Computed values

CsLaTe₂ (#160), (112̄0) surface plane, 11.7 Å film; HSE06; theoretical min. direct gap: 2.188 eV
MgTe (#59), (010) surface plane, 14.0 Å film; HSE06; theoretical min. direct gap: 3.217 eV; vs observed: bulk MgTe (F-43m): band gap = 3.5 eV (quoted in the Experimental column of Table 1)
ordered MgSe₀.₅Te₀.₅ (#160); TASK; theoretical min. direct gap: 3.938 eV
Cs₂AgVS₄ (#70); HSE06; theoretical min. direct gap: 2.646 eV
BaSrMgAs₂ (#36), (100) surface plane, 6.8 Å film; HSE06; theoretical min. direct gap: 0.795 eV
scheelite YNbO₄, (101) surface plane, 4.7 Å film; HSE12s; theoretical min. direct gap: 5.522 eV; vs observed: bulk YNbO4 (C2/c): band gap = 4.1 eV
Cs₂TeCl₄I₂ (#139), (101) surface plane, 18.8 Å film; optPBE-vdW; theoretical min. direct gap: 2.072 eV
Sr2AlBiO6 (I4/m), (100) surface, 8.3 Å film; HISS; theoretical min. direct gap: 2.405 eV
InSb₃Se₆ (#11), (010) surface plane, 6.1 Å film; HSE06 (remark: doubtful); theoretical min. direct gap: 0.731 eV
Ge2SeTe (Pmc21), sheet, 2 layers; MS2 (remark: doubtful: the cells may differ in a second way, such as a distortion that only some of them made, so their differences needn't come from the stated change); theoretical min. direct gap: 0.674 eV
Sb₆S₄Se₂Te₃ (#8), two-dimensional (2D) nanosheet, 2 layers; HSE12s; theoretical min. direct gap: 0.682 eV; directional harmonic mean hole mass ⟨1/mh*⟩⁻¹: 0.547 m_0
Y₂Ge₃N₄O₃ (#113), (100) surface plane, 7.8 Å film; HSE06; theoretical min. direct gap: 2.034 eV
FrCdI₃ (#12), (001) surface plane, 18.2 Å film; HSE06; theoretical min. direct gap: 4.016 eV
ordered In₀.₆Ga₀.₄P₀.₂Sb₀.₈ (#44), (100) surface plane, 8.8 Å film; HSE06; theoretical min. direct gap: 1.068 eV
ordered In₀.₅Ga₀.₅As₀.₅Sb₀.₅ (#17), (110) surface plane, 4.3 Å film; HSE12+SOC; theoretical min. direct gap: 1.990 eV
ordered Ga₀.₄Al₀.₆P (#5), (100) surface plane, 4.3 Å film; PBEsol; theoretical min. direct gap: 1.039 eV
LiSrBi (#129), (100) surface plane, 4.8 Å film; r2SCAN; theoretical min. direct gap: 0.714 eV
Ti₂Ni₂AlBi (#122), (110) surface plane, 10.3 Å film; HSE06; theoretical min. direct gap: 0.434 eV
CaHfS₃ (#62), (100) surface plane, 7.0 Å film; HSE06; theoretical min. direct gap: 2.917 eV
CaAuBiSe₃ (#11); HSEsol; theoretical min. direct gap: 0.585 eV
ordered ReS₀.₅SeTe₀.₅ (#2); GW (G0W0@r2SCAN); theoretical min. direct gap: 1.627 eV
YSiTe₃ (#162), two-dimensional (2D) nanosheet, 2 layers; rVV10; theoretical min. direct gap: 0.923 eV
Rb₂MgHF₃ (#71), (100) surface plane, 10.1 Å film; HSE06; theoretical min. direct gap: 4.655 eV
ordered Hf₀.₄Zr₀.₆Se₂ (#12), two-dimensional (2D) nanosheet, 1 layer; r2SCAN+D3(BJ)-ATM; theoretical min. direct gap: 0.881 eV
Ba₂SrSeO₆ (#225), (110) surface plane, 5.9 Å film; BLYP; theoretical min. direct gap: 1.762 eV
RbCaCl₃ (#127), (100) surface plane, 3.7 Å film; mTASK (remark: doubtful: the result may have an error that comes from the set-up or the analysis); theoretical min. direct gap: 6.994 eV
Cs₂AuH₅ (#107), (100) surface plane, 9.3 Å film; HSE06; theoretical min. direct gap: 2.421 eV
BeH₂ (#122), (110) surface plane, 11.1 Å film; r2SCAN; theoretical min. direct gap: 4.863 eV
YScInN3 (P4/nmm), (100) surface, 8.3 Å film; HSE06; theoretical min. direct gap: 0.584 eV
Ca₃Al₂O₆ (#139), (101) surface plane, 7.2 Å film; vdW-DF3-opt1; theoretical min. direct gap: 3.347 eV
Sc₂GeTe (#160), (112̄0) surface plane, 4.0 Å film; HSE06; theoretical min. direct gap: 0.513 eV
Ba₂NH (#164), (112̄0) surface plane, 9.6 Å film; HSE06; theoretical min. direct gap: 1.183 eV